Calculated properties

Compound  Symmetry  Case  Theory  Remark  Result  expt.
Mn2Pd3Ni  C2/m  -  MACE-MPA-0 (machine-learned potential)  -  minimum optical phonon frequency ω_min at the Γ point (imaginary modes negative) 97.51 cm-1  -
MgCd3SeTe3  P3m1  -  r2SCAN  -  formation enthalpy -0.72 eV/atom  -
Ag5Al4  P-1  +0.75% [001] uniaxial strain  r2SCAN  -  a 5.005 angstrom; unit cell dimension b 5.010 angstrom; unit cell dimension c 7.004 angstrom; density 7.261 g/cc; average distance from each atom to its closest neighbor 2.744 angstrom; minimum distance from Ag to its nearest neighbors 2.728 angstrom  -
Sr2UMnO6  Fm-3m  -  EV93  -  total magnetic moment per atom 0.50 μ_B/atom  -
MgCd2SnO4  Imm2  pressure: 10 GPa  r2SCAN  -  a 5.563 angstrom; unit cell dimension b 5.698 angstrom; unit cell dimension c 6.641 angstrom; density 6.813 g/cc; average distance from each atom to its closest neighbor 2.070 angstrom; minimum distance from Mg to its nearest neighbors 1.987 angstrom  -
LuCu6S8  Fm-3m  -  SevenNet-l3i5 (machine-learned potential)  -  polycrystalline shear modulus in the Voigt-Reuss-Hill approximation 8.13 GPa; E_VRH 23.53 GPa; c11 86.47 GPa; c12 66.75 GPa; c44 7.15 GPa; Poisson's ratio ν_H in the Hill approximation 0.447  -
SnPbGe3Si  Cc  -  rSCAN  doubtful: it includes the strain energy of another functional's geometry  E_rel (reference: Cm ordering, 71% unlike pairs) 0.278 meV/atom  -
KLiCrO4  I-4  -  MGGAC  doubtful  hole conductivity effective mass (directional harmonic mean) 6.045 m0  -
scheelite LuNbO4  I41/a  +0.8% biaxial strain in the (001) plane  HSE06  -  CBM effective mass 2.11 m0  -
ScSbS2  C2/c  -  LDA  doubtful: it includes the strain energy of another functional's geometry  formation enthalpy -1.33 eV/atom  -
Cr2AsTe6  P-31m  -  SevenNet-l3i5 (machine-learned potential)  doubtful: it relaxed to a cell whose proportions differ from the given one's by over 8%; without LO-TO splitting  highest-frequency Γ mode without LO–TO splitting 212 cm-1  -
TiNi4Al5  P4/mmm  -1% (001) biaxial strain  r2SCAN  -  strain component in the direction normal to (001) 1.052 %  -
Ag2HgSiS3Te  Cm  (010)-plane biaxial strain: +2%, cell clamped out of plane  HSE06  -  computed smallest direct gap 1.295 eV; strain energy per atom 6.530 meV/atom; mean in-plane stress (negative in compression) 2.155 GPa  -
C5H12Cl2N2Pd  P2_12_12_1  pressure: 3 GPa  r2SCAN  doubtful  hole conductivity effective mass (directional harmonic mean) 4.594 m0  -
CuScTe2  I-42d  -  HSE06  -  computed smallest direct gap 2.074 eV  -
tetragonal barium titanate  -  -  LDA  -  volume 12.4 Å^3/atom  volume = 12.86 Å³/atom (diffraction)
TlNiAlF6  P312  -  optB88-vdW  -  total magnetic moment per atom 0.22 μ_B/atom  -
RbCdCl2Br  P4/mmm  -1% uniaxial strain along [001]  HSE06  -  strain averaged over the two transverse directions 0.236 %  -
Sr2S3  P-1  -  r2SCAN  -  computed energy band gap 1.80 eV  -
lutetium oxybromide (LuOBr)  Pmmn  -  HSE06+D3(BJ)  -  CBM effective mass 0.36 m0  -
Al3NbO7  Pnma  -  HSE06  -  density 3.365 g/cc; average distance from each atom to its closest neighbor 1.742 angstrom; a 7.448 angstrom; unit cell dimension b 9.684 angstrom; unit cell dimension c 7.823 angstrom; Al-site bond distance averaged over the first neighbor shell 2.269 angstrom  -
TaNi7  P-6m2  -  r2SCAN  -  volume 11.2 Å^3/atom  -
Cr4PtPd2Ni3  P4mm  -  PBEsol  not the ground state  bulk modulus K 254 GPa  -
Zr5NbC5  C2/m  -  r²SCAN+D3(BJ)-ATM  -  volume 13.7 Å^3/atom  -